rhombohedral Lu₆TeO₁₂ [R3̄, #148] / PET-OMat-S (machine-learned potential) / volume: 12.9 Å³/atom
Ta4Mn [I4/m] / GGA-PBEsol / volume: 16.2 Å³/atom
trigonal Lu₂YLa₃O₉ [P3m1, #156], -3% biaxial strain in the (10-10) plane / SevenNet-0 (machine-learned potential) / volume: 14.6 Å³/atom
orthorhombic Al₆RuCu₅ [Cmmm, #65] / WC / volume: 13.1 Å³/atom
rhombohedral Ni₅AgCo [R3m, #160] / SevenNet-0 (machine-learned potential) / volume: 11.8 Å³/atom
TaNi3Si2 [C2/m] / HSE / volume: 12.2 Å³/atom
orthorhombic ordered PbGe₀.₇₅Sn₀.₂₅ [Amm2, #38], at 1 GPa / GGA-PBEsol / volume: 32.1 Å³/atom
trigonal WNb₂Si₃C₆ [P3m1, #156], -2% uniaxial strain along [1-100] / r²SCAN / volume: 11.9 Å³/atom
HP-clinoenstatite magnesium metasilicate, +1% biaxial strain in the (100) plane / rigid-ion Morse (force field) / volume: 11.2 Å³/atom [lab value: unstrained MgSiO3 (Pbca): volume = 10.39 Å³/atom (diffraction)]
Cu2P2O7 [P21/c] / r²SCAN / volume: 10.8 Å³/atom [lab value: Cu2P2O7 (C2/m): volume = 10.91 Å³/atom (diffraction)]
rhombohedral In₇P₂As₄Sb [R3m, #160], at 2 GPa / GGA-PBEsol / volume: 27.4 Å³/atom
rhombohedral ordered Hg₀.₆Zn₀.₄S [R3m, #160] / GAM / volume: 25.0 Å³/atom
NiAgGa4 [P4/mmm], -1% uniaxial strain along [001] / r²SCAN / volume: 16.8 Å³/atom
orthorhombic ordered Cd₀.₆Hg₀.₄Te [Imm2, #44] / BEEF-vdW / volume: 37.7 Å³/atom
monoclinic V₂MgP₂O₁₀ [C2/m, #12] / GGA-PBEsol / volume: 11.7 Å³/atom
β-manganese monoboride, +1.5% biaxial strain in the (010) plane / SevenNet-0 (machine-learned potential) / volume: 8.4 Å³/atom [lab value: unstrained MnB (Pnma): volume = 8.58 Å³/atom (diffraction)]
rhombohedral GaNiF₆ [R3̄, #148], spins alternating (10-11) planes / GGA-PBEsol / volume: 11.2 Å³/atom
monoclinic mercury(I) azide (HgN₃) [P2₁/c, #14], at 0.5 GPa / r2SCAN+D3(BJ) / volume: 15.8 Å³/atom
tetragonal tungstia (WO₃) [P4̄2₁m, #113] / PET-OMat-S (machine-learned potential) (remark: doubtful) / volume: 14.3 Å³/atom [lab value: WO3 (P21/c): volume = 13.24 Å³/atom (diffraction)]
C3H9Br2IS [C2/c] / r2SCAN+SOC / volume: 15.7 Å³/atom [lab value: volume = 15.46 Å³/atom (293 K, diffraction)]
monoclinic LiCsTeBr₄Cl₂ [C2, #5] / r²SCAN / volume: 37.0 Å³/atom
tetragonal copper vanadium selenide (Cu₃VSe₄) [I4̄2m, #121] / PET-OMAD-S (machine-learned potential) / volume: 20.2 Å³/atom
rhombohedral GaCr₂N [R3̄m, #166] / r²SCAN / volume: 11.7 Å³/atom
tetragonal Be₂Hg₂MgTe₅ [I4̄m2, #119] / HSE / volume: 29.4 Å³/atom